Simulation summary

SiC [P3m1] was studied in DFT-PBE, where its volume equals 11 Å^3/atom. In experiments on SiC (R3m), the volume is 10.36 Å³/atom (diffraction). Within Stillinger-Weber (force field), Cd5ZnS5Se [P2] is found to have a volume of 24 Å^3/atom.